Calculated properties

According to r²SCAN, Ba3Sc2MoO9 in P-3m1 has a mean atomic volume of 14 Å^3/atom.

According to r2SCAN+U, rhombohedral LaCoO3 has a mean atomic volume of 11 Å^3/atom. Measurements on LaCoO3 (Pm-3m) find a volume of 11.15 Å³/atom (diffraction).